DFT results

r2SCAN+D3(BJ)-ATM predicts that neutral interstitial sulfur in Hf3 S5 Te3 Zr1 [P3m1, no. 156] (supercell of 48 atoms) has a density of states within about 0.4 eV of the Fermi level of 0.185 states/eV per atom. r2SCAN meta-GGA gives the (1 1 0) Al2 Cr1 Mn1 surface [P4mm, no. 99] (film thickness 6.1 Å) a mean distance to the nearest neighbour of 2.403 Å, a distance between the film's outermost nuclei of 4.590 Å and a shortest distance between two atoms of 2.227 Å. r2SCAN+rVV10 gives the (1 0 0) Co1 Sc5 surface [C2/m, no. 12] (film thickness 15.2 Å) a surface energy of 1.3 J/m². HSE06 hybrid DFT predicts that a ruthenium dopant on an iron site (site 2 of 2) in 6H-BaFeO3 (1-in-6 replacement) (remark: doubtful: it includes the strain energy of another functional's geometry) has a substitution energy of -0.2 eV. HSE06 hybrid DFT predicts that the (11-20) surface of Sr3Bi2 [P-3m1] (14.1 Å film) has a mean distance to the nearest neighbour of 3.351 Å, a distance between the film's outermost nuclei of 11.54 Å and a shortest distance between two atoms of 3.277 Å. r2SCAN+D4 predicts that an indium dopant on a cadmium site (next to 4 Se) in Cd3 Se2 Te3 Zn2 [Cm, no. 8] (1-in-9 replacement) (remark: doubtful: the moment doesn't fit the electron count, so bands are partly filled on this k-mesh) has a net spin moment of the cell of 0.778 μB and a largest spin moment on one atom of 0.180 μB. DFT-LDA predicts that the (11-20) Ge1 Ni1 Zr1 surface [P63mc, no. 186] (film thickness 8.1 Å) has a work function of 4.1 eV. HSE06 hybrid DFT gives a chlorine dopant on an oxygen site in dipotassium sulfite [P-3m1, no. 164] (1-in-18 replacement) (remark: doubtful) a calculated widest gap near the Fermi level of 2.644 eV. PBEsol+DMFT gives a silver dopant on a manganese site in Ca1 Mn1 Se3 Sr1 [Cmcm, no. 63] (1-in-6 replacement) (remark: not the ground state) a largest lasting moment of a d shell in the paramagnet of 4.701 μB and a largest instantaneous moment of a d shell of 4.734 μB. HSE06 hybrid DFT gives neutral interstitial magnesium in Cd2 Mg2 S3 Se1 [Cm, no. 8] (supercell of 32 atoms) a calculated gap between filled and empty levels of 1.189 eV. HISS predicts that the (1 0 0) As2 Ga5 P2 Sb1 surface [C2, no. 5] (film thickness 8.9 Å) has an electron affinity of 3.8 eV. vdW-DF3-opt2 predicts that the (1 0 1) Bi2 Co1 Hf4 surface [I4/mcm, no. 140] (film thickness 11.5 Å) has a work function of 3.8 eV. HSE06 hybrid DFT gives the (11-20) Bi1 Cs1 S1 Te1 surface [R3m, no. 160] (film thickness 8.7 Å) a mean distance to the nearest neighbour of 2.861 Å, a distance between the film's outermost nuclei of 7.904 Å and a shortest distance between two atoms of 2.528 Å. BLYP gives Ba1 Pb1 Sn1 Te3 [C2/m, no. 12] an electron effective mass of 0.19 electron masses. PET-OMat-S (machine-learned potential) predicts that Sn substituting for Al in CoGa4Al [I4/mcm] (1 in 4) has a substitution energy of 1.0 eV. PET-MAD-S 1.6 (machine-learned potential) predicts that a silicon dopant on an aluminum site (site 5 of 5) in Al5 Ni1 Ti1 [R3m, no. 160] (1-in-20 replacement) has a substitution energy of 0.1 eV. GGA-PBEsol predicts that Ge2 Nb1 Ni2 W1 [Pmn21, no. 31] has a formation energy of -0.3 eV per atom. GGA-PBEsol predicts that a slab cut parallel to the (100) plane of Au4 In1 Sr1 Zn1 (thickness ~7 Å, Ag replacing the outermost Au atoms) has a work function of 4.1 eV. optB86b-vdW+SOC predicts that a sodium dopant on a magnesium site in magnesium monoxide [Fm-3m, no. 225] (1-in-16 replacement) has a calculated widest gap near the Fermi level of 4.962 eV and a calculated gap between filled and empty levels of 0.000 eV. Experimentally, undoped MgO (rock salt, Fm-3m) has a band gap of 7.83 eV. rev-vdW-DF2 predicts that Mn2As2Se5S3 [P1] has a formation energy of -0.3 eV per atom. HISS predicts that As2 Au1 In1 [C2/m, no. 12] has a density of states within about 0.4 eV of the Fermi level of 0.191 states/eV per atom. DFT-LDA predicts that the (1 0 0) F3 K1 Li2 surface [I4/mmm, no. 139] (film thickness 9.4 Å) has an ionization energy of 7.3 eV. HSE06 hybrid DFT gives the (11-20) surface of CoNi3 [P-6m2] (6.1 Å film) (remark: doubtful: the cells may be in different spin or electronic states, so their differences needn't come from the stated change) a work function of 4.2 eV. r2SCAN meta-GGA gives a neutral magnesium-on-lanthanum antisite in La3 Mg1 O1 [Pm-3m, no. 221] (40 atoms per supercell, pure elements as reference) (remark: doubtful) a formation energy of 1.0 eV.